Computed values

rhombohedral PbLa2TiO6 (space group #148) by r2SCAN+rVV10 (remark: doubtful) => hole effective mass (harmonic mean over directions) 0.810 m₀
scheelite-type hafnium silicate by OFR2 => calculated bandgap energy 5.01 eV [experiment: HfSiO4 (amorphous): band gap 6.0 eV]
CuPtF6 (space group R-3), -1% uniaxial strain along [0001] by DFT-r2SCAN => volume 12.1 Å^3/atom [experiment: unstrained CuPtF6 (P-1): volume 12.28 Å³/atom (diffraction)]
orthorhombic silicon diselenide (SiSe2) (space group #72), external pressure of 6 GPa by HSE06+D3 => lattice parameter a 5.551 angstrom, unit-cell parameter b 8.563 angstrom, length of lattice vector c 5.666 angstrom, density ρ 4.588 g/cc, nearest-neighbor distance averaged over all atoms 2.252 angstrom, shortest Se nearest-neighbour distance 2.252 angstrom [experiment: SiSe2 (Ibam): a = 5.76, b = 6.03, c = 9.76 Å (diffraction, on the paper's own axes); SiSe2 (Ibam) at ambient pressure: density 3.65 g/cm³]
trigonal Sc5YO9 (space group #157) by DFT-HSE06 => formation energy from the elements -3.61 eV per atom
rhombohedral magnesium germanium nitride (MgGeN2) (space group #160) by DFT-r2SCAN => volume 11.9 Å^3/atom
orthorhombic BaCaIrAgN (space group #74) by DFT-PBEsol => DOS near E_F (about ±0.2 eV) 0.408 states/eV per atom
orthorhombic zinc metatitanate (ZnTiO3) (space group #36), +3% strain applied along the [010] axis by DD-RSH-CAM => calculated bandgap energy 5.05 eV [experiment: unstrained ZnTiO3 (R-3): band gap 3.06 eV]